DFT results

monoclinic InGaAl2Sb2As2 (Cm)
functional: r2SCAN
volume per atom: 27 Å^3/atom

B3 CaO
functional: PBEsol
volume per atom: 17 Å^3/atom
measured: CaO (Fm-3m): volume = 13.92 Å³/atom (300 K, diffraction)

tetragonal IrIn6 (P4/mmm), biaxial ε∥ = -1%, (001) plane
functional: PET-OMAD-S (machine-learned potential)
volume per atom: 23 Å^3/atom

orthorhombic Cu2CdSiSe2Te2 (Fmm2)
functional: PBEsol0
volume per atom: 24 Å^3/atom

orthorhombic ScAl3N4 (Amm2)
functional: PET-MAD-S 1.6 (machine-learned potential)
volume per atom: 11 Å^3/atom

NbMoAs2 (Imm2)
functional: r2SCAN-L
volume per atom: 17 Å^3/atom

tetragonal W2Mn3CoGa2 (I4mm)
functional: MACE-MPA-0 (machine-learned potential)
volume per atom: 13 Å^3/atom

rhombohedral CsRb2TlCl6 (R3)
functional: WC
volume per atom: 35 Å^3/atom

cubic BaOsO3, pressurized to 4 GPa
functional: CHGNet 0.3.0 (machine-learned potential)
volume per atom: 13 Å^3/atom

orthorhombic BaCu4Sb2 (Cmmm)
functional: r2SCAN+SOC
volume per atom: 21 Å^3/atom

Pb5SnTe6 (C2/m), +1.5% biaxial strain in the (100) plane
functional: HSE06
volume per atom: 35 Å^3/atom

orthorhombic Ca2Au3Si (Pmm2)
functional: rMS-RPBEl
volume per atom: 22 Å^3/atom

trigonal LiScSe2 (P-3m1)
functional: rSCAN
volume per atom: 21 Å^3/atom

BaCaHg2Al2 (P-3m1)
functional: r2SCAN
volume per atom: 27 Å^3/atom

cubic ZrCoAs (F-43m)
functional: PET-OMat-S (machine-learned potential)
volume per atom: 17 Å^3/atom

monoclinic AgAuSnO2 (C2/c)
functional: MACE-MPA-0 (machine-learned potential)
volume per atom: 18 Å^3/atom

orthorhombic Zn2Sn2SSe2Te (Pmm2)
functional: PET-MAD-S 1.6 (machine-learned potential)
volume per atom: 24 Å^3/atom

TiTaNb2C2 (P3m1)
functional: r2SCAN
volume per atom: 14 Å^3/atom

Ga3Al4P6As (R3m)
functional: PBEsol
volume per atom: 21 Å^3/atom

cubic V2MoFe (Fm-3m)
functional: LDA
volume per atom: 12 Å^3/atom

1T-HfSe2 (P-3m1), uniaxially strained by +1% along [0001]
functional: PET-OMat-S+D3(BJ) (machine-learned potential)
volume per atom: 24 Å^3/atom

La4Sc2O9 (Cm)
functional: r2SCAN
volume per atom: 16 Å^3/atom

rhombohedral Mo2Ru4AgAl (R-3m), uniaxially strained by -1.2% along [0001]
functional: r2SCAN
volume per atom: 14 Å^3/atom

rhombohedral AlBN2 (R3m), pressurized to 3 GPa
functional: r2SCAN
volume per atom: 8 Å^3/atom

Ba2Bi2O2Te2S (C2/m)
functional: r2SCAN
volume per atom: 29 Å^3/atom

monoclinic InGaAl2B2Sb6 (Cm)
functional: PET-OMat-S (machine-learned potential)
volume per atom: 27 Å^3/atom

rhombohedral MgY2SiO6 (R-3)
functional: PET-OMat-S (machine-learned potential)
volume per atom: 11 Å^3/atom

tetragonal LaFeGe (I4_1md)
functional: r2SCAN
remark: not the ground state
volume per atom: 23 Å^3/atom

In7Sn2 (P-31m), +0.8% biaxial strain in the (11-20) plane
functional: HSE06
volume per atom: 27 Å^3/atom

SrCaMgTe3 (C2/c)
functional: r2SCAN
volume per atom: 32 Å^3/atom

Mo2CuAl (I4/mmm)
functional: BLYP
volume per atom: 15 Å^3/atom

orthorhombic Cl (Cmce), pressurized to 4 GPa
functional: PET-OMAD-S+D3(BJ) (machine-learned potential)
volume per atom: 20 Å^3/atom
measured: Cl (Cmce) at ambient pressure: volume = 28.35 Å³/atom (100 K, diffraction)